DFT results

ordered Hf0.5Zr0.5N [P4mm] ((001)-plane biaxial strain: +2%) was studied in DFT-PBEsol, where its mean in-plane stress, positive in tension equals 11.56 GPa. Within PW91, HfZrTi2N4 [Pmmm] is found to have a density of states within about 0.2 eV of the Fermi level of 0.397 states/eV per atom. CdI2-type HfSe2 (P = 1 GPa) was studied in r2SCAN+D3(BJ), where its theoretical band gap equals 0.66 eV. In experiments on HfSe2 (CdI2-type layered hexagonal, P-3m1) at ambient pressure, the band gap is 1.22 eV (single crystal, 300 K, optical absorption). A free-standing 2D crystal of ReSSe was studied in DFT-r2SCAN (remark: doubtful), where its work function equals 4.42 eV. A sheet of WMoS4 was studied in LDA+SOC, where its ionization energy equals 5.93 eV. Within PET-MAD-S 1.6+D3(BJ) (machine-learned potential), ZnSe [P6_3mc] is found to have a volume of 22.3 Å³/atom. Experiment gives ZnSe (F-43m) a volume of 22.76 Å³/atom (diffraction). Within GW (G0W0 from PBE), Sr2HfPbO6 [Fm-3m] is found to have a theoretical smallest direct gap of 3.326 eV. Within HSE06@PBE, HgP2 [P4_32_12] is found to have a theoretical smallest direct gap of 1.990 eV. Within DFT-PBEsol, WTi3Si2Ta2 [Pm] is found to have a mean distance from the Ta site to its 12 nearest neighbours of 2.925 Å. ordered Ta0.25Nb0.75As0.5P0.5 [Cm] (-1.6% uniaxial strain parallel to [010]) was studied in PET-OMat-S (machine-learned potential), where its energy relative to the unstrained cell equals 2.724 meV/atom and its uniaxial stress, positive in tension equals -3.278 GPa. Cr2AlNbS6 [R3] was studied in DFT-PBEsol, where its theoretical band gap equals 0.00 eV. Within MACE-MPA-0 (machine-learned potential), CdIn2S4 [Fd-3m] is found to have a volume of 23.7 Å³/atom. As measured, it has a volume of 22.48 Å³/atom (diffraction).